DFT results

scheelite-type LuVO₄ (space group I4₁/a) was studied in B3LYP, where its calculated energy gap equals 4.34 eV. When LuVO4 (I41/amd) is measured, the optical gap is 3.76 eV (at an unstated temperature, by optical absorption, on a single crystal).
In₂B₃P₅ (space group Imm2) was studied in r2SCAN, where its formation energy from the elements equals -0.10 eV/atom.
Within r2SCAN, Fe₃CoPtNi (space group P3m1) is found to have a calculated energy gap of 0.00 eV.
Within PBE, Pb₂ZrFeO₆ (space group Fm-3m) is found to have a formation energy from the elements of -1.77 eV/atom.